First-principles data

Within GGA-PBE, a (110) film of NiAl (about 12 Å thick, with Si for the outermost Al) is found to have a DOS within ~0.2 eV of EF of 0.395 states/eV per atom.

Within PW91, lanarkite (Pb2SO5) is found to have a hole eff. mass (directional harmonic avg.) of 2.124 m0.

Pb substituting for Ga in In3GaSe2S2 (P3m1) (under -3% of biaxial strain in the (0001) plane, 1 in 4) was studied in PBE+D3(BJ), where its lattice parameter a equals 3.770 Å, its lattice parameter c equals 16.60 Å, its ⟨dNN⟩ (dopant site, 4-fold coordination) equals 3.033 Å and its lattice volume change on a per-atom basis equals 0.014 %.

Within SevenNet-0 (machine-learned potential), cadmium incorporated on the gallium sublattice in rhombohedral In2GaAlAs4 (R3m, No. 160) (1 of 4 replaced) is found to have a ΔE_sub of 0.37 eV.

Within PBE+D3(BJ), bismuth incorporated on the zirconium sublattice in trigonal HfZr2Se6 (P-3m1, No. 164) (1 of 8 replaced) (remark: doubtful) is found to have a total spin magnetic moment of the cell of 0.355 μ_B and a maximum site-projected spin moment of 0.021 μ_B.

Within GGA-PBEsol, hexagonal titanium monoselenide (10-10) (P63/mmc, No. 194) (film thickness 5.8 Å) is found to have a work function Φ of 3.91 eV.

Within GGA-PBE, trigonal Y2CH2 (11-20) (P-3m1, No. 164) (film thickness 7.3 Å) (remark: doubtful: it includes the strain energy of another functional's geometry) is found to have a specific surface energy of 1.43 J/m².

Within GGA-PBE, monoclinic Ta3VO10 (Pm, No. 6) is found to have a lattice parameter a of 3.928 Å, a cell parameter along the b axis of 3.817 Å, a lattice parameter c of 12.82 Å and a conventional unit cell angle β of 90.09 °.

Within GGA-PBEsol, zirconium incorporated on the scandium sublattice in CsCl-type ScRu (doped with 12.5% zirconium) (remark: doubtful) is found to have a DOS within ~0.4 eV of EF of 0.769 states/eV per atom.

Within LDA, tetragonal CdPbO2 (P4mm, No. 99) (remark: doubtful: it includes the strain energy of another functional's geometry) is found to have a formation energy per atom of -1.11 eV atom⁻¹.

Within HSE, trigonal GaAl2N3 (P3m1, No. 156) is found to have a theoretical largest eigenvalue gap in the neighborhood of the Fermi level of 4.299 eV and a theoretical E_gap (HOMO-LUMO) of 4.299 eV. Experimentally, GaAl2N3 (alloy, P63mc) has a band gap of 4.87 eV (film, optical transmittance and reflectance).

Within GGA-PBEsol, trigonal Si2CGe (11-20) (P3m1, No. 156) (film thickness 10.3 Å) is found to have a DOS within ~0.2 eV of EF of 0.192 states/eV per atom.

Within PET-MAD-S 1.6+D3(BJ) (machine-learned potential), monoclinic Bi3SbSe2STe3 (Cm, No. 8) is found to have a B0 of 32 GPa.

tetragonal Ti2NbN3 (110) (I4/mmm, No. 139) (film thickness 8.6 Å) was studied in GGA-PBEsol, where its mean nearest-neighbour (NN) spacing equals 2.065 Å, its slab thickness between the outermost nuclei equals 6.872 Å and its shortest interatomic distance equals 1.991 Å.

Within SevenNet-l3i5 (machine-learned potential), rhombohedral SrCa3Sc2Ru2O12 (R3, No. 146) is found to have a volume of 12.6 A^3/atom.

Within HSE06@PBE, a (111) film of Na2S (about 11 Å thick, with Ag for the outermost Na) is found to have a theoretical lowest direct bandgap of 1.813 eV.